DFT results

Compound & Space group & Case & Theory & Remark & Result & measured \\
\hline
Mn₂CoNi₉ & P3̄m1, no. 164 & - & r²SCAN & - & softest optical mode frequency at q = 0 (negative if unstable) 127.6 cm⁻¹ & - \\
LaSeCl & Pmmn, no. 59 & - & DFT-LDA & - & softest optical mode frequency at q = 0 (negative if unstable) 54.63 cm⁻¹ & - \\
β-RbCuC₂ & - & - & MACE-MPA-0 (machine-learned potential) & - & average volume per atom 25 Å^3/atom & volume = 24.47 Å³/atom (diffraction) \\
tetragonal BiOBr & P4/nmm & - & GGA-PBEsol & without LO-TO splitting & highest optical phonon frequency at Γ 461 cm⁻¹ & - \\
Cs₂WO₂S₂ & C2/c, no. 15 & -2.25% biaxial strain in the (001) plane, other dimensions held & GGA-PBEsol & - & static dielectric constant κ 6 & - \\
Zr₃PtCu₂Zn₃ & P6̄2m, no. 189 & - & GGA-PBEsol & - & softest optical mode frequency at q = 0 (negative if unstable) 100.2 cm⁻¹ & - \\
LiZnP & P4/nmm, no. 129 & - & TASK & - & reciprocal of the direction-averaged inverse hole effective mass 0.373 m₀ & - \\
K₂HgTe & Fm3̄m, no. 225 & - & PET-OMat-S (machine-learned potential) & - & aggregate compressional wave velocity V_P 2.416 km/s; shear sound speed (polycrystalline) 1.422 km/s; Debye temperature Θ_D from the average sound velocity 140.6 K & - \\
Sr₂Ca & I4/mmm, no. 139 & - & DFT-LDA & doubtful: the average over energy may be far from the value at the Fermi level itself, and can even change the other way & density of electronic states g(E) within roughly 0.2 eV on either side of the Fermi level 1.175 states/eV per atom & - \\
Ti₄Co₃Cu & Pmmm, no. 47 & +4.5% shear strain between [100] and [010] & GGA-PBEsol & - & density of electronic states g(E) within roughly 0.2 eV on either side of the Fermi level 1.085 states/eV per atom; spin polarisation in the vicinity of the Fermi level 6.05 %; maximum site-projected spin moment 0.335 Bohr magnetons; E_strain 5.568 meV per atom; τ_shear 3.030 GPa & - \\
MnRhPtSn & F4̄3m, no. 216 & - & HSE & - & computed energy band gap 0.0 eV & - \\
Ti₃Zn₂Al & P4/mmm, no. 123 & - & SOGGA & - & density of electronic states g(E) within roughly 0.2 eV on either side of the Fermi level 0.982 states/eV per atom & - \\